Compound  Symmetry  System  measured  Functional  Remark  Result
fluorite-type PtAl$_{2}$  -  aluminum-site silicon, 1 in 16  -  PBEsol  -  density of states within about 0.4 eV of the Fermi energy 0.381 states/eV per atom
rutile IrO$_{2}$  -  neutral iridium monovacancy, 24-atom cell, Ir-rich  -  r2SCAN  -  E$_{form}$ 3.9 eV
monoclinic Fe$_{3}$Pt$_{2}$Pd$_{3}$Ni$_{4}$  P2/m, monoclinic  -  -  r2SCAN  -  density of states within about 0.4 eV of the Fermi energy 0.620 states/eV per atom; spin polarization near E$_{F}$ -54.09 %; largest atomic spin magnetic moment 3.387 μB
Si3GeSn2  P3m1  -  -  PBEsol  -  ΔH$_{f}$ 0.2 eV atom⁻¹
hexagonal W$_{2}$CSi  P-6m2, hexagonal  (11-20) slab, 8.9 Å film  -  PBEsol  -  E$_{vac}$ − E$_{F}$ 4.5 eV
beta-Ag$_{2}$Te  -  -  a = 8.162, b = 4.467, c = 8.973 Å (monoclinic beta phase, P21/c setting, on the paper's own axes)  r2SCAN  -  a 8.002 angstrom; b lattice parameter 4.499 angstrom; unit-cell parameter c 9.055 angstrom
AuCu3  R-3m  -  -  PBEsol  -  a 2.697 angstrom; unit-cell parameter c 25.02 angstrom; density ρ 12.25 g/cc; average nearest-neighbour interatomic distance 2.544 angstrom; shortest interatomic distance 2.493 angstrom
γ-LiAlO$_{2}$  -  (001) slab, 7.8 Å film  -  LAK  -  ionisation energy 6.7 eV
3C-SiC  -  (110) slab, 13.9 Å film, hydrogen-capped  bulk SiC (3C, F-43m): smallest direct gap = 5.8 eV (X5v-X1c critical point transition, assigned with band calculation, reflectivity)  HSE06@PBE  -  calculated smallest direct gap 2.691 eV
monoclinic In$_{4}$Al$_{4}$P$_{4}$Sb$_{3}$As  Cm, monoclinic  -  -  PBEsol  -  calculated bandgap energy 0.0 eV
hexagonal Ti$_{5}$Nb  P6/mmm, hexagonal  titanium-site scandium (14-fold site), 1 in 30  -  PET-OMat-S (machine-learned potential)  -  ΔE$_{sub}$ 0.3 eV
YScInN$_{3}$  -  (010)-cut slab, about 7 Å thick (on the ordered crystal's own axes), with Ga for the outermost Y  -  PBE  -  calculated bandgap energy 0.4 eV
tetragonal SnSi$_{2}$Ge$_{3}$  I-4m2, tetragonal  -  -  PBE  -  volume per atom 24 A^3/atom
monoclinic Zn$_{3}$Ta$_{2}$O$_{8}$  C2/c, monoclinic  neutral tantalum-on-zinc antisite (site 1 of 2), 26-atom cell, from the pure elements  -  PBE  doubtful: it includes the strain energy of another functional's geometry  E$_{form}$ 1.9 eV
monoclinic WMoS$_{3}$Se  Cm, monoclinic  atomically thin sheet, 2 layers  -  LDA  -  calculated bandgap energy 1.0 eV
tetragonal ZnSn$_{3}$O$_{4}$  I4mm, tetragonal  atomically thin sheet, 3 layers  -  r²SCAN+D3(BJ)  -  calculated smallest direct gap 1.871 eV
TaTi2Ge2Si4  P2  -  -  PBE  -  ΔH$_{f}$ -0.5 eV atom⁻¹
HfW3O8  P1  -  -  PBEsol  -  density of states within about 0.4 eV of the Fermi energy 0.404 states/eV per atom
rhombohedral Bi2Te3  R-3m  sheet, 1 layer  -  PET-OMat-S+D3(BJ) (machine-learned potential)  -  ΔH$_{f}$ -0.1 eV atom⁻¹
ZrSn3Si4S2O14  Pm  -  -  r2SCAN  -  Zr–neighbour distance averaged over the 7 closest atoms 2.216 angstrom; Sn–neighbour distance averaged over the 7 closest atoms 2.241 angstrom
tetragonal InBi  P4/nmm, tetragonal  (100) slab, 14.7 Å film  -  PBEsol  -  γ$_{surf}$ 0.5 J/m^2
tetragonal RuCuAl$_{4}$  I422, tetragonal  -  -  r²SCAN+rVV10  -  density of states within about 0.2 eV of the Fermi energy 0.463 states/eV per atom
Sc3InN4  C2/m  (010) surface, 6.5 Å film  -  optB88-vdW  -  ionisation energy 4.2 eV
tetragonal RbInS$_{2}$  I4/mcm, tetragonal  -  -  HSE06@PBE  -  calculated max. energy gap near E$_{F}$ 3.163 eV; calculated E$_{LUMO}$ − E$_{HOMO}$ 3.163 eV
monoclinic GeO$_{2}$  C2/m, monoclinic  -  GeO2 (P42/mnm): volume = 9.26 Å³/atom (diffraction)  PET-MAD-S 1.6 (machine-learned potential)  -  volume per atom 11 A^3/atom
rhombohedral ordered In$_{0.5}$Ga$_{0.5}$Se  R3m, rhombohedral  atomically thin sheet, 2 layers  -  LDA  doubtful  electron affinity χ 5.0 eV
β-CuCl  -  (11-20) slab, 5.7 Å film  bulk CuCl (zincblende, F-43m): band gap = 3.42 eV (4 K, exciton absorption series)  PBE  -  calculated bandgap energy 2.1 eV
NbSSe  P63mc  sheet, 2 layers  -  PBE+D3(BJ)  doubtful  E$_{vac}$ − E$_{F}$ 5.6 eV
trigonal HfZrNbN$_{3}$  P3m1, trigonal  -  -  SevenNet-0 (machine-learned potential)  -  elastic tensor component C$_{44}$ 122.1 GPa; ν$_{VRH}$ 0.367; isotropic aggregate V$_{P}$ 6.491 km/s; transverse acoustic velocity v$_{T}$ in polycrystalline form 2.973 km/s; θ$_{D}$ from elastic constants 439.2 K
LaAgSb2  P4/nmm  Bi substituting for Sb (4-fold site), 25% Bi  -  WC  -  density of states within about 0.4 eV of the Fermi energy 0.319 states/eV per atom
rhombohedral MgZrSb$_{2}$  R-3m, rhombohedral  (11-20) slab, 8.1 Å film  -  PBEsol  -  γ$_{surf}$ 0.8 J/m^2
NaCl-type SnSe  -  neutral tin-on-selenium antisite, 32-atom cell, Sn-rich  -  vdW-DF-cx  doubtful: it includes the strain energy of another functional's geometry  E$_{form}$ 0.7 eV